| Compound | Symmetry | Case | Method | Remark | Result | observed |
|---|---|---|---|---|---|---|
| CuFe<sub>3</sub>N | Pm-3m, cubic | - | DFT-LDA | - | net magnetic moment μ 0.8 μB per atom | - |
| L10 PtCo | P4/mmm, tetragonal | +4.5% biaxial strain in (001), no Poisson relaxation | DFT-LDA | - | mean density of states in a window of roughly ±0.2 eV centred on E<sub>F</sub> 1.331 states/eV per atom; average band velocity magnitude at E<sub>F</sub> 3.405 10⁵ m/s; electron spin polarization in an energy window around E<sub>F</sub> -67.01 %; largest local spin magnetic moment μ<sub>spin</sub> 1.867 μ_B; magneto-crystalline anisotropy energy per atom (positive values indicate an easy axis) 0.298 meV per atom; MAE density (easy axis if positive) 3.471 MJ/m³ | PtCo (P4/mmm): ordered moment 1.7 μB (for Co, on a powder); unstrained PtCo (P4/mmm): magnetic anisotropy constant 4.9 MJ/m³ |
| Ag2ZnSnS4 | Fmm2 | - | DFT (PBEsol) | - | cell volume per atom 22 Å^3/atom | - |
| ZrBi<sub>2</sub>CaO<sub>6</sub> | R3, rhombohedral | at 8 GPa | r2SCAN meta-GGA | - | cell volume per atom 14 Å^3/atom | - |
| W<sub>3</sub>NbS<sub>3</sub>Se<sub>5</sub> | P3m1, trigonal | under biaxial strain of -2% in the (0001) plane | r2SCAN+D3(BJ) | - | cell volume per atom 19 Å^3/atom | - |
| silicon carbide | P3m1, trigonal | +2% uniaxial strain parallel to [1-100] | PET-OMAD-S (machine-learned potential) | - | cell volume per atom 10 Å^3/atom | unstrained SiC (R3m): volume 10.33 Å³/atom (diffraction) |
| Ta3V2Ni | Cmmm | - | WC | - | mean density of states in a window of roughly ±0.2 eV centred on E<sub>F</sub> 1.159 states/eV per atom | - |
| AlGa<sub>4</sub>B<sub>3</sub>Sb<sub>8</sub> | Pmm2, orthorhombic | - | r2SCAN+D4 | doubtful: it includes the strain energy of another functional's geometry | E<sub>f</sub> 0.1 eV/atom | - |
| C8H6BrN3O2 | P-1 | - | PBEsol+D3(BJ) | - | calculated lowest direct band-gap energy E<sub>dir</sub> 2.920 eV | - |
| CoAgSn2 | P-3m1 | - | DFT (PBEsol) | - | mean density of states in a window of roughly ±0.2 eV centred on E<sub>F</sub> 0.646 states/eV per atom; average band velocity magnitude at E<sub>F</sub> 5.490 10⁵ m/s | - |
| B2 MoW | Pm-3m, cubic | under biaxial strain of +2% in the (001) plane | SevenNet-0 (machine-learned potential) | - | cell volume per atom 16 Å^3/atom | - |
| Nb<sub>4</sub>AgCu<sub>3</sub>O<sub>12</sub> | P1, triclinic | at 2.5 GPa | HSE06 hybrid DFT | - | calculated lowest direct band-gap energy E<sub>dir</sub> 2.056 eV | - |
| PtHfSr<sub>2</sub>O<sub>6</sub> | Fm-3m, cubic | at 2.5 GPa | DD-RSH-CAM | - | calculated lowest direct band-gap energy E<sub>dir</sub> 4.927 eV; median ħω of optical transitions 10.55 eV | - |
| PdBaAs | P-6m2, hexagonal | - | LAK | - | calculated VBM–CBM gap 0.0 eV | - |
| SnCu<sub>6</sub>O<sub>8</sub> | Fm-3m, cubic | at 6 GPa | optB88-vdW | - | cell volume per atom 13 Å^3/atom | - |
| PtCoF<sub>6</sub> | P-31c, trigonal | - | MACE-MPA-0 (machine-learned potential) | - | bulk elastic modulus 47 GPa | - |
| InSbS | C2/m, monoclinic | - | TASK | - | calculated lowest direct band-gap energy E<sub>dir</sub> 2.304 eV | - |
| Hf2CoAl3 | Cmmm | - | r2SCAN meta-GGA | - | mean density of states in a window of roughly ±0.2 eV centred on E<sub>F</sub> 0.735 states/eV per atom | - |
| SnTl<sub>4</sub>Se<sub>8</sub> | R3m, rhombohedral | - | HSE12s | - | calculated VBM–CBM gap 0.0 eV | - |
| Ni<sub>4</sub>Ir | I4/mmm, tetragonal | - | DFT-LDA | - | cell volume per atom 11 Å^3/atom | - |
| Cd<sub>3</sub>BeS<sub>2</sub>Se<sub>2</sub> | R3m, rhombohedral | - | DFT (PBEsol) | - | cell volume per atom 24 Å^3/atom | - |
| IrSb | P6<sub>3</sub>mc, hexagonal | - | HSE06 hybrid DFT | doubtful: it includes the strain energy of another functional's geometry | E<sub>f</sub> 0.2 eV/atom | - |
| Ba3Te2O9 | R-3m | - | SOGGA11-X | - | calculated VBM–CBM gap 3.5 eV | - |
| In<sub>2</sub>Lu<sub>6</sub>O | Fm-3m, cubic | - | WC | - | mean density of states in a window of roughly ±0.2 eV centred on E<sub>F</sub> 0.880 states/eV per atom | - |
| Cs2Rb2AgAuP2 | C2 | - | HSE06 hybrid DFT | - | calculated VBM–CBM gap 1.6 eV | - |
| ZrIr2Si2 | I4/mmm | - | MS1 | - | cell volume per atom 15 Å^3/atom | - |
| Co3Ti2S2 | R-3m | on the lattice of Co3Sn2S2 | BLYP | - | net magnetic moment μ 0.1 μB per atom | - |
| yttrium oxyiodide | R-3m, rhombohedral | +2.4% biaxial strain in (0001), no Poisson relaxation | DFT-LDA | - | calculated VBM–CBM gap 2.2 eV | - |
| bcc silver | - | at 2.5 GPa | r2SCAN-L | - | mean density of states in a window of roughly ±0.2 eV centred on E<sub>F</sub> 0.279 states/eV per atom; average band velocity magnitude at E<sub>F</sub> 13.99 10⁵ m/s | - |
| C<sub>16</sub>H<sub>8</sub>N<sub>2</sub> | P-1, triclinic | - | HSE06+D3(BJ) | doubtful: the cell isn't fully relaxed | E<sub>f</sub> 0.1 eV/atom | - |
| HfZr3Ni2Ge2Si2 | Cm | -3% biaxial strain in the (010) plane | r2SCAN meta-GGA | - | strain energy 25.18 meV per atom; average of the two in-plane principal stresses (tension taken as positive) -8.821 GPa | - |
| AgAuBr<sub>5</sub> | C2/m, monoclinic | +1.6% biaxial strain in (100), no Poisson relaxation | HSE06+D3(BJ) | doubtful: the k-mesh, or the interpolation on it, may be too coarse | mean density of states in a window of roughly ±0.2 eV centred on E<sub>F</sub> 0.074 states/eV per atom | - |